First-principles data

With r2SCAN, we obtain for Mn2Ni2GeSi (Pmc21) a volume of 12.6 Å³/atom. Calculations on KLaO2 (P63/mmc) with PBE yield a volume of 19.1 Å³/atom. When KLaO2 (R-3m) is measured, the volume is 18.49 Å³/atom (diffraction). With r2SCAN, we obtain for Ba2ReMnH6 (Fm-3m) a volume of 13.4 Å³/atom. Calculations on AgSeO4 (C2/c) with r2SCAN yield a volume of 13.5 Å³/atom. Calculations on Ca2MgSi6 (P-3m1) with r2SCAN yield a volume of 20.8 Å³/atom. Calculations on Ba2CaBi2 (Cmc21) with r2SCAN+rVV10 yield a volume of 43.4 Å³/atom. With HSEsol, we obtain for K2BrCl (Fd-3m) a volume of 32.7 Å³/atom. With vdW-DF-cx, we obtain for CdInS2Cl (P3m1) a volume of 22.8 Å³/atom. With r2SCAN, we obtain for Y4Fe3C3 (Pm-3n) a volume of 18.9 Å³/atom. With PBE, we obtain for Na4BaTe3 (R-3m) a volume of 35.5 Å³/atom. With PBE, we obtain for BeCN2 (I-42d) a volume of 9.7 Å³/atom. With r2SCAN, we obtain for TiAl (Pmma) a volume of 16.1 Å³/atom.